β-iron selenide in P4/nmm, #129; LAK (remark: in its own antiferromagnetic order); net magnetic moment μ: 0.0 Bohr magnetons per atom
AuCu3-type uranium trialuminide; vdW-DF3-opt2 (remark: in its own antiferromagnetic order); net magnetic moment μ: 0.0 Bohr magnetons per atom
AlB2-type manganese diboride; revPBE+D3 (remark: in its own antiferromagnetic order); net magnetic moment μ: 0.0 Bohr magnetons per atom; vs measured: saturation moment per atom = 0.0833 μB (AlB2 type, bulk magnetic measurements)
LiO<sub>8</sub>W<sub>2</sub>Yb in P2/c, #13; r²SCAN+rVV10 (remark: in its own antiferromagnetic order); net magnetic moment μ: 0.0 Bohr magnetons per atom
B<sub>2</sub>Co<sub>3</sub>Y in P6/mmm, #191; rev-vdW-DF2; net magnetic moment μ: 0.0 Bohr magnetons per atom
CuAs2O4 in P42/mbc; PBE0; net magnetic moment μ: 0.1 Bohr magnetons per atom; vs measured: net moment = 0.15 μB/atom (at 1.85 K, by SQUID magnetometry, on randomly oriented crystals)
tetragonal Fe2B in I4/mcm; r²SCAN0; net magnetic moment μ: 1.9 Bohr magnetons per atom; vs measured: saturation moment per atom = 1.27 μB (0 K, absolute saturation)
B<sub>4</sub>Cr<sub>3</sub> in Immm, #71; LAK (remark: in its own antiferromagnetic order); net magnetic moment μ: 0.0 Bohr magnetons per atom
manganocolumbite (manganese niobate); r²SCAN+D3 (remark: D3 may have made this false; in its own antiferromagnetic order); net magnetic moment μ: 0.0 Bohr magnetons per atom
L12 FePt3 in Pm-3m; LAK; net magnetic moment μ: 1.3 Bohr magnetons per atom; vs measured: FePt3 (disordered, Fm-3m): saturation moment per atom = 1 μB (disordered by plastic deformation, 24.9 at.% Fe)
ruthenium dioxide in Pa-3, #205; r²SCAN (remark: in its own antiferromagnetic order); net magnetic moment μ: 0.0 Bohr magnetons per atom
α-cobalt orthosilicate; revPBE+D3 (remark: D3 may have made this false; in its own antiferromagnetic order); net magnetic moment μ: 0.0 Bohr magnetons per atom